compound, symmetry, system, functional, remark, result, measured
InAl3P2SbAs, Amm2, -, GFN1-xTB (tight binding), -, volume per atom 23.0 A^3/atom, -
Y2MgAl, "P4/mmm, No. 123", at the lattice parameters of Y2ZnAl, r²SCAN, -, 300 K lattice-scattering resistivity in the basal plane 41.86 μΩ-cm; c-axis ρ_e-ph at 300 K 36.60 μΩ-cm; electron-phonon coupling parameter 0.300; electron MFP at 300 K 6.460 nm, -
Pd3SeS5, "P3m1, No. 156", -, SG4, doubtful, density of states within about 0.2 eV of the Fermi energy 0.371 states/eV per atom, -
Ba2MgAu, P3m1, -, GGA-PBEsol, -, electron-phonon resistivity at 300 K 92.2 μΩ-cm, -
Y3LiAl3Ge2, "P-62m, No. 189", -, r²SCAN, -, ΔE_f -0.68 eV atom⁻¹, -
Sr2PtH4, "I4/mmm, No. 139", -, LAK, -, calculated band gap 1.43 eV, -
Pb2Fe2OS2F2, I4/mmm, at 4 GPa, DFT-LDA, -, density of states within about 0.2 eV of the Fermi energy 0.419 states/eV per atom; spin polarization ratio near the Fermi energy -59.62 %; largest local magnetic moment (spin contribution) 3.437 μB, -
Au4CuGa, "Cmmm, No. 65", -, r²SCAN, -, lattice parameter along the a axis 4.113 Å; cell parameter along the b axis 11.35 Å; cell length c 4.146 Å; density ρ 15.80 g/cc; avg. NN distance r_NN 2.703 Å, -
CaYCu4, "F-43m, No. 216", -, HSE, without LO-TO splitting, highest Γ-point phonon frequency 209 1/cm, -
Li2TlGaS4, "I-4, No. 82", -, r2SCAN+D4, -, ⟨ε_∞⟩ 5.257; long-wavelength index of refraction (isotropic average) 2.293; birefringence n_∥ − n_⊥ relative to the optic axis 0.098, -
HfZrSnSe6, R3, -, HSE, doubtful: it includes the strain energy of another functional's geometry, ΔE_f -1.10 eV atom⁻¹, -
Sn4TiS4Se6, "P3m1, No. 156", +0.75% equibiaxial strain in (0001), PBEsol+DMFT, -, largest lasting magnetic moment of any d shell in the paramagnetic regime 0.000 μB; largest equal-time local magnetic moment of any d shell 1.423 μB, -
LuAlSn, "P-6m2, No. 187", -, DFT-LDA, -, ΔE_f -0.36 eV atom⁻¹, -
TaV2S6, "R-3, No. 148", -, rVV10, without LO-TO splitting, highest Γ-point phonon frequency 360 1/cm, -
ordered LiZnAs0.25P0.75, "Cm, No. 8", -, HSE, -, average bond length from As to its 7 closest atoms 2.555 Å; average bond length from P to its 7 closest atoms 2.502 Å, -
TiVWSi6, Fmm2, -, r²SCAN, -, volume per atom 13.3 A^3/atom, -
KLiPdCl6, "P312, No. 149", "biaxially strained by -2.4% in the (11-20) plane, cell otherwise fixed", GGA-PBEsol, -, static dielectric constant ε_0 6.2, -
YAgAuIn, I-4m2, -, PET-MAD-S 1.6 (machine-learned potential), -, volume per atom 21.1 A^3/atom, -
PbSiGe6, "I-4, No. 82", +3% equibiaxial strain in (001), GGA-PBEsol, -, volume per atom 25.1 A^3/atom, -
ordered Ta0.5Nb2.5Ir, "I4/mmm, No. 139", -, HSE, without LO-TO splitting, highest Γ-point phonon frequency 242 1/cm, -
chromium(III) selenide, "R-3c, No. 167", -, r²SCAN, -, volume per atom 20.0 A^3/atom, Cr2Se3 (R-3): volume = 19.49 Å³/atom (diffraction)
Cd2PtAg, "P4/mmm, No. 123", -, HSE, -, minimum optical phonon frequency ω_min at the Γ point (imaginary modes negative) 66.00 1/cm, -
MgHfIr2, "Fm-3m, No. 225", -, r²SCAN, -, density ρ 15.31 g/cc; avg. NN distance r_NN 2.745 Å; lattice parameter along the a axis 6.339 Å; average distance from the Hf site to its 8 nearest neighbors 2.745 Å, -
RbTlCuAuI4, "C2, No. 5", -0.5% uniaxial strain parallel to [100], PBEsol+D3(BJ), "doubtful: the k-points may have missed a band edge, or a crossing of bands", calculated band gap 2.49 eV, -